Mn-Pd compound MnPd (C2/m), P = 12 GPa by DFT-PBEsol -> a-axis lattice constant 4.485 Å, cell length b 2.803 Å, unit cell dimension c 4.378 Å, D_calc 10.23 g cm⁻³, mean NN distance 2.599 Å, smallest first-neighbour distance of palladium 2.599 Å
calcium lead tin oxide Ca2PbSnO6 (P4/mmm) by MACE-MPA-0 (machine-learned potential) -> average volume per atom 14 Å³/atom
GeSi5C5Sn (Cm) by HSEsol -> computed bandgap 0.4 eV
yttrium indium gallium oxide YInGa2O6 (Cm) by GW (G0W0 from PBE) -> computed bandgap 3.3 eV
SiO2 (Ima2), +1% biaxial strain in the (001) plane by non-SCC DFTB (tight binding) -> average volume per atom 17 Å³/atom; vs lab value: unstrained SiO2 (P3221): volume 12.55 Å³/atom (diffraction)
iron boride FeB2 (Pnma), under biaxial strain of +2% in the (010) plane by GLLB-SC -> computed lowest direct bandgap 0.887 eV
magnesium zinc selenide Mg3ZnSe4 (P-43m), keeping the ZnCd3Se4 lattice by DFT-PBEsol -> average electron effective mass 0.16 mₑ
magnesium zinc selenide MgZn5Se6 (Pmm2) by DFT-PBE (remark: doubtful: the cell isn't fully relaxed) -> average volume per atom 24 Å³/atom